Computed values

We ran DFT (LDA) on the (010) surface of Pt2Cu [Cmcm] (11.5 Å film) and found that its electron work function is 5.74 eV.
We ran DFT-r2SCAN on tetragonal Al5 Hf1 Ni1 [P4/mmm] and found that its computed band gap E$_g$ is 0.00 eV.
When monoclinic N4 Nb3 O4 Ta1 [C2] is calculated with DFT-r2SCAN, the computed band gap E$_g$ is 1.51 eV.
When Sb replacing Sn (site 1 of 3) in trigonal Hf1 S3 Se5 Sn3 [P3m1] (1/9 substitution) is calculated with HSE06+D3(BJ) (remark: doubtful), the computed largest energy gap near the Fermi level is 0.287 eV.
We ran SCAN+rVV10 on tetragonal As3 Pd4 Sr2 [I$\bar{4}$m2] (remark: doubtful) and found that its density of states within about 0.2 eV of the Fermi energy is 0.474 states/eV per atom.
When cubic Ge6 Ir7 Sc4 [Im$\bar{3}$m] is calculated with HISS, the density of states within about 0.4 eV of the Fermi energy is 0.314 states/eV per atom.
We ran DFT-PBEsol on Pt replacing Pd (10-fold site) in monoclinic As4 Co2 Pd2 Ti3 [Pm] (1/6 substitution) and found that its ΔE$_{sub}$ is 0.08 eV.
When rhombohedral Ge1 Mn3 Si1 [R$\bar{3}$m] is calculated with DFT-r2SCAN, the density of states within about 0.4 eV of the Fermi energy is 0.561 states/eV per atom, the electron spin polarization in an energy window around E$_F$ is -43.30 %, the maximum local spin moment is 2.767 Bohr magnetons and the mixing energy relative to Mn$_3$Ge$_2$ and Mn$_3$Si$_2$ in the R$\bar{3}$m structure is -3.357 meV/atom.
When Pd substituting for V in zircon-type ScVO4 [I41/amd] (1 in 8) is calculated with DFT-HSE06 (remark: doubtful), the computed largest energy gap near the Fermi level is 1.824 eV. Experiment gives undoped ScVO4 (I41/amd) an optical gap of 3.49 eV (77 K, lowest band of the luminescence excitation spectrum).
When Cd replacing Zn (site 1 of 3) in monoclinic Hg2 Se5 Zn3 [Cm] (1/9 substitution) is calculated with DFT-PBEsol, the ΔE$_{sub}$ is 0.12 eV.
When neutral antisite S on the Sn sublattice (site 1 of 4) in monoclinic S7 Sn4 Te1 [Pm] (24 atoms/cell) is calculated with rev-vdW-DF2, the density of states within about 0.4 eV of the Fermi energy is 0.135 states/eV per atom.
When a (010)-oriented monoclinic Ba1 Fe1 N3 surface [C2/m] (thickness t = 8.9 Å) is calculated with DFT-HSE06 (remark: doubtful), the electron work function is 2.38 eV.